DFT results

Calculations on rhombohedral ordered In0.6Al0.4P0.4Sb0.6 (space group R3m, No. 160) with PBEsol yield an energy of formation of -0.1 eV/atom.
Calculations on TiZrGe (space group Ima2) with r2SCAN yield an energy of formation of -0.7 eV/atom.
Calculations on hexagonal InPd intermetallic (space group P63/mmc, No. 194) with r²SCAN-L yield an energy of formation of -0.5 eV/atom. In the lab, InPd (Pm-3m) shows a formation enthalpy of -122.8 kJ/mol (powder, 320 K, liquid-tin solution calorimetry).
Calculations on tetragonal hafnium titanium vanadium nitride (HfTi4VN6) (space group P4/mmm, No. 123) with PBEsol yield an energy of formation of -1.8 eV/atom.
With rev-vdW-DF2, we obtain for trigonal ordered Hf0.5Zr0.5S1.5Te0.5 (space group P3m1, No. 156) (remark: doubtful: it includes the strain energy of another functional's geometry) an energy of formation of -1.5 eV/atom.
Calculations on cubic TiFeCuIn intermetallic (space group F-43m, No. 216) with PBEsol (remark: not the ground state) yield an energy of formation of -0.1 eV/atom.
With PBEsol, we obtain for trigonal Ge2MgS2Te (space group P3m1, No. 156) an energy of formation of -0.5 eV/atom.
With SCAN+rVV10, we obtain for Al2Ge (space group P63/mmc) an energy of formation of 0.2 eV/atom.